Simulation summary

At the r²SCAN+rVV10 level, osmium diselenide (OsSe₂) (C2/m) shows a calculated least direct gap of 0.87 eV and a calculated band gap with spin-orbit coupling of 0.56 eV.
At the hybrid DFT (HSE06) level, Rb₂NaAuF₆ (I4/m) shows a calculated least direct gap of 3.47 eV, a calculated band gap with spin-orbit coupling of 3.49 eV and a calculated least direct gap with spin-orbit coupling of 3.52 eV.
According to hybrid DFT (HSE06), EuAg₂SiS₄ (I222) has a calculated least direct gap of 1.88 eV.
According to hybrid DFT (HSE06), RbLiTiCl₆ (P312) has a calculated least direct gap of 3.70 eV and a calculated band gap with spin-orbit coupling of 3.67 eV.
According to r²SCAN+rVV10, C₁₇H₃₈N₄O₃ (P1) has a calculated least direct gap of 4.73 eV.
At the DFT (r2SCAN) level, Mg3PuZr2N6 (C2/m) shows a calculated least direct gap of 0.79 eV and a calculated band gap with spin-orbit coupling of 0.63 eV.
At the hybrid DFT (HSE06) level, LiPbMoF₆ (P-31c) shows a calculated least direct gap of 3.91 eV.
At the hybrid DFT (HSE06) level, CsLiZn2H6 (C2/c) shows a calculated least direct gap of 4.92 eV and a calculated band gap with spin-orbit coupling of 4.60 eV.
At the hybrid DFT (HSE06) level, Cs3Cm(PO4)2 (P-3m1) shows a calculated least direct gap of 6.32 eV and a calculated band gap with spin-orbit coupling of 5.60 eV.
According to GW (G₀W₀@r²SCAN), Sr₆ZrO₈ (Fm-3m) has a calculated least direct gap of 5.94 eV, a quasiparticle weight at valence top of 0.76, a quasiparticle weight at conduction bottom of 0.85, a calculated band gap with spin-orbit coupling of 5.93 eV and a calculated least direct gap with spin-orbit coupling of 5.93 eV.
According to GW (G₀W₀@r²SCAN), Cs₂CdV₂O₆Cl₂ (Cm) has a calculated least direct gap of 5.65 eV, a quasiparticle weight at valence top of 0.76, a quasiparticle weight at conduction bottom of 0.74, a calculated band gap with spin-orbit coupling of 5.61 eV and a calculated least direct gap with spin-orbit coupling of 5.64 eV.
At the hybrid DFT (HSE06) level, In2GaI8 (C2/m) shows a calculated least direct gap of 0.77 eV and a calculated band gap with spin-orbit coupling of 0.61 eV.
According to DFT (r2SCAN), Sr₂ScNpS₆ (P2₁/c) has a calculated least direct gap of 0.70 eV and a calculated band gap with spin-orbit coupling of 0.51 eV.
According to hybrid DFT (HSE06), Ba₂Zn₂O₂TeSe (P3m1) has a calculated least direct gap of 1.94 eV, a calculated band gap with spin-orbit coupling of 1.65 eV and a calculated least direct gap with spin-orbit coupling of 1.65 eV.
According to hybrid DFT (HSE06), Cr₂ZrO₈ (P-3m1) has a calculated least direct gap of 3.43 eV and a calculated band gap with spin-orbit coupling of 3.31 eV.
According to r²SCAN+rVV10, C₁₂H₈Br₂CoN₄ (Pnnm) has a calculated least direct gap of 1.55 eV.
According to hybrid DFT (HSE06), C12H20F2GeN2O2 (C2/c) has a calculated least direct gap of 6.22 eV and a calculated band gap with spin-orbit coupling of 6.21 eV.
According to GW (G₀W₀@r²SCAN), ZrVO₄ (P2/c) has a calculated least direct gap of 1.94 eV, a calculated band gap with spin-orbit coupling of 1.86 eV, a quasiparticle weight at valence top of 0.70 and a quasiparticle weight at conduction bottom of 0.70.
At the hybrid DFT (HSE06) level, Ca2Mg2CuP3 (P63/mmc) shows a calculated least direct gap of 2.27 eV and a calculated band gap with spin-orbit coupling of 1.12 eV.
At the hybrid DFT (HSE06) level, Hg₂TcO₂F₄ (C2/m) shows a calculated least direct gap of 2.39 eV.
When Cs3Sb (Fm-3m) is measured, the band gap is 1.6 eV (DO3). When Cs3Sb (alloy, Fd-3m) is measured, the band gap is 1.6 eV (300 K). At the r²SCAN+rVV10 level, cubic cesium antimonide shows a calculated least direct gap of 1.48 eV and a calculated band gap with spin-orbit coupling of 1.23 eV.
According to hybrid DFT (HSE06), C₁₆H₁₁ClOSe (P-1) has a calculated least direct gap of 3.75 eV and a calculated band gap with spin-orbit coupling of 3.67 eV.
At the DFT (r2SCAN) level, K₂LiPu₃O₁₂ (R-3m) shows a calculated least direct gap of 1.30 eV and a calculated band gap with spin-orbit coupling of 0.89 eV.
According to r²SCAN+rVV10, Rb₂Li₂ThTe₄ (C2/m) has a calculated least direct gap of 1.81 eV and a calculated band gap with spin-orbit coupling of 1.63 eV.
At the hybrid DFT (HSE06) level, CsGaO₂ (Pbca) shows a calculated least direct gap of 4.98 eV and a calculated band gap with spin-orbit coupling of 4.98 eV.
At the hybrid DFT (HSE06) level, LiCuPaS₃ (P2₁/m) shows a calculated least direct gap of 0.83 eV.
According to hybrid DFT (HSE06), Li₃Zn(CO₃)(PO₄) (P2₁) has a calculated least direct gap of 6.98 eV and a calculated band gap with spin-orbit coupling of 6.55 eV.
According to hybrid DFT (HSE06), Na₃Cd₂RhO₆ (C2/m) has a calculated least direct gap of 1.17 eV.
At the hybrid DFT (HSE06) level, Ag₂Cr₃NbS₈ (P222₁) shows a calculated least direct gap of 0.68 eV.
According to hybrid DFT (HSE06), Ce₃Th₃O₁₁ (Pm) has a calculated least direct gap of 0.30 eV.
According to hybrid DFT (HSE06), C₁₂H₈IN₃ (P-1) has a calculated least direct gap of 3.83 eV, a calculated band gap with spin-orbit coupling of 3.76 eV and a calculated least direct gap with spin-orbit coupling of 3.82 eV.
At the r²SCAN+U level, Rb₃Pb₂NiF₉ (P-3m1) shows a calculated least direct gap of 4.37 eV and a calculated band gap with spin-orbit coupling of 3.53 eV.